Simulation summary

DFT-PBE gives the (11-20) surface of CdZnSeTe (R3m) (4.4 Å film) a VBM depth below vacuum of 5.60 eV. HSE06+D3(BJ) predicts that the (11-20) surface of TlAlPAs (P3m1) (8.2 Å film) has a VBM depth below vacuum of 5.48 eV. vdW-DF predicts that the (11-20) surface of ordered Ga0.5Al0.5N (P3m1, trigonal) (9.4 Å film) has a VBM depth below vacuum of 5.86 eV. HSE06@PBE gives a 2D sheet of BiSbSeTe2 a VBM depth below vacuum of 5.43 eV. PBE+D3 gives the neutral point defect S_Se in a sheet of ordered InSe0.5S0.5 (36-atom cell) (remark: doubtful) a VBM depth below vacuum of 6.27 eV. DFT-PBE predicts that the (001) surface of rutile-type rhodium(IV) oxide (6.2 Å film) has a VBM depth below vacuum of 5.32 eV. DFT-PBE predicts that the (11-20) surface of Ge3C (P3m1, trigonal) (7.2 Å film) has a VBM depth below vacuum of 4.43 eV. DFT-HSE06 gives the (100) surface of In2GaAs2Sb (Imm2, orthorhombic) (8.8 Å film) a VBM depth below vacuum of 5.23 eV. PBE0@PBE gives the (11-20) surface of In2GaP3 (P3m1) (8.1 Å film) a VBM depth below vacuum of 6.04 eV. HSE06@PBE predicts that a 2D sheet of LuTlAsCl (R3m, rhombohedral) (2 layers) (remark: doubtful) has a VBM depth below vacuum of 5.39 eV. DFT-PBE gives the point defect Ti_Bi (site 2 of 2) in a sheet of GeBi2Te4 (1 in 8) (remark: doubtful) a VBM depth below vacuum of 4.34 eV. DFT-PBEsol predicts that the (10-10) surface of Li6SbAs (R-3m) (6.5 Å film) has a VBM depth below vacuum of 3.35 eV. PBE+D3(BJ) predicts that a 2D sheet of gallium monotelluride (GaTe) (R3m, rhombohedral) (1 layer) has a VBM depth below vacuum of 5.32 eV. In experiments on GaTe (C2/m), the ionisation energy is 4.95 eV. PBE+rVV10L predicts that a 2D sheet of orthorhombic germanium(II) selenide (1 layer) has a VBM depth below vacuum of 4.48 eV. As measured, GeSe (orthorhombic (GeS-type, Pnma)) has an ionisation energy of 5.47 eV (photoemission). DFT-r2SCAN predicts that the (100) surface of In3P2As (Imm2, orthorhombic) (6.3 Å film) has a VBM depth below vacuum of 5.32 eV. DFT-PBE gives the (110) surface of anatase hafnium(IV) oxide (I41/amd, tetragonal) (4.2 Å film) a VBM depth below vacuum of 5.34 eV. DFT-HSE06 gives the (110) surface of aluminium nitride (AlN) (Fm-3m, cubic) (10.0 Å film) a VBM depth below vacuum of 5.40 eV. When AlN (P63mc) is measured, the ionisation energy is 9.5 eV (air-exposed epitaxial film, unchanged after sputter and anneal, synchrotron ARUPS). r²SCAN+rVV10 gives the (100) surface of AlNO4 (I-4, tetragonal) (6.9 Å film) a VBM depth below vacuum of 7.27 eV. DFT-PBE gives the (0001) surface of SnGe (R-3m) (21.5 Å film, hydrogen-capped) a VBM depth below vacuum of 4.62 eV. DFT (LDA) predicts that the (110) surface of tetragonal SiS2 (I-42d) (13.6 Å film) has a VBM depth below vacuum of 6.89 eV. DFT-PBEsol gives the (110) surface of gallium monophosphide (GaP) (5.8 Å film) a VBM depth below vacuum of 5.42 eV. Measurements on it find an ionisation energy of 6.01 eV ((110) face). DFT-HSE06 gives a 2D sheet of ordered GeS1.5Se0.5 (remark: doubtful) a VBM depth below vacuum of 6.62 eV. DFT (LDA) gives a 2D sheet of ordered Hf0.5Zr0.5Se2 (P21/m, monoclinic) (1 layer) a VBM depth below vacuum of 5.69 eV. r²SCAN+D3(BJ)-ATM gives the (11-20) surface of calcium nitride chloride (Ca2NCl) (R-3m, rhombohedral) (10.9 Å film) a VBM depth below vacuum of 3.01 eV.